Computed values

GW (G0W0 from PBE) gives h-BN in No. 194 a theoretical minimum direct energy gap of 5.133 eV. Experiment gives BN (hexagonal (h-BN), P63/mmc) a smallest direct gap of 6.45 eV (film, doped, 300 K, photocurrent excitation spectroscopy).

DFT-PBE gives ordered ZnS0.5Se0.5 in No. 186 a theoretical minimum direct energy gap of 1.352 eV.

DFT-PBEsol predicts that Mg2SSe in P-4m2 (+1% uniaxial strain along [110]) has a theoretical minimum direct energy gap of 2.691 eV.

rVV10 predicts that B2NAs in No. 38 has a theoretical minimum direct energy gap of 0.784 eV.

GW (G0W0 from PBE) predicts that GaInPAs in No. 156 (-3% uniaxial strain along [0001]) has a theoretical minimum direct energy gap of 0.578 eV.

DFT (r2SCAN) gives Bi2GaInSe6 in P-6m2 a theoretical minimum direct energy gap of 0.724 eV.

DFT-PBE predicts that K2BaSi4 in Ima2 (+1.6% uniaxial strain along [010]) has a theoretical minimum direct energy gap of 1.331 eV.

PBE+SOC gives rocksalt PbTe in No. 225 (-1.2% uniaxial strain along [001]) (remark: doubtful: the gap is so narrow that the bands may be crossed or inverted) a theoretical minimum direct energy gap of 0.138 eV. As measured, unstrained PbTe (rocksalt, Fm-3m) has a smallest direct gap of 0.32 eV (300 K).